* antifluorite Li2S (Fm-3m): DFT-PBEsol (remark: without LO-TO splitting) ω_max(Γ) 388 1/cm; vs measured: highest zone-centre phonon 373 cm⁻¹ (powder, Raman spectroscopy)
* hexagonal Cu2InSb (P-6m2): DFT-r2SCAN N(E) within ~0.2 eV of E_F 0.286 states/eV per atom, mean carrier speed at the Fermi energy 10.19 10⁵ m/s, ħω_p (directional average) 6.854 eV, bare in-plane plasma frequency ω_p,ab 7.289 eV, c-axis unscreened plasma energy 5.888 eV, ⟨ρλ⟩ (orientational average) 11.85 10⁻¹⁶ Ω m²
* zinc blende BeS, at p = 6 GPa: GW (G0W0 from PBE) calculated lowest direct band-gap energy E_dir 7.284 eV
* monoclinic ordered CdTe0.5S0.5 (Cm): PBE+D3 calculated E_g 0.6 eV
* tetragonal TaTiC2 (P4/mmm): DFT-PBE N(E) within ~0.2 eV of E_F 0.293 states/eV per atom, mean carrier speed at the Fermi energy 7.013 10⁵ m/s
* tetragonal ordered In0.5Al0.5P (P-4m2): GW (G0W0 from LDA) calculated lowest direct band-gap energy E_dir 2.408 eV; vs measured: In0.5Al0.5P (zincblende random alloy, F-43m): smallest direct gap 2.6 eV (film, low-temperature optical absorption)
* B2 AlCo: DFT-r2SCAN N(E) within ~0.2 eV of E_F 0.358 states/eV per atom, mean carrier speed at the Fermi energy 3.265 10⁵ m/s, ħω_p (directional average) 3.817 eV, ⟨ρλ⟩ (orientational average) 19.34 10⁻¹⁶ Ω m²
* CuAu-ordered GaP0.5As0.5, +0.75% isotropic strain within the (001) plane: DFT-PBEsol Hill-averaged shear modulus G_H 47.45 GPa, Hill-averaged Young's modulus 117.4 GPa, stiffness matrix element C11 145.2 GPa, stiffness matrix element C12 25.91 GPa, stiffness matrix element C13 53.27 GPa
* cubic ordered Al0.25Ga0.75N (P-43m): DFT-PBEsol stiffness matrix element C44 156.3 GPa, ν_VRH 0.262, theoretical Vickers hardness (H_v, empirical model) 16.31 GPa, longitudinal wave velocity of the polycrystalline aggregate 7.851 km s⁻¹, polycrystalline transverse sound velocity 4.456 km s⁻¹, Debye characteristic temperature from elastic data 660.3 K
* rock salt SrS, at p = 6 GPa: HSE06@PBE calculated E_g 3.2 eV; vs measured: SrS (face-centred cubic, Fm-3m) at ambient pressure: band gap 4.3 eV
* RbLuS2 (R-3m): DFT-PBEsol (remark: without LO-TO splitting) ω_max(Γ) 280 1/cm
* rock salt PbTe (Fm-3m): PBE0 calculated lowest direct band-gap energy E_dir 1.594 eV; vs measured: smallest direct gap 0.32 eV (rocksalt, 300 K)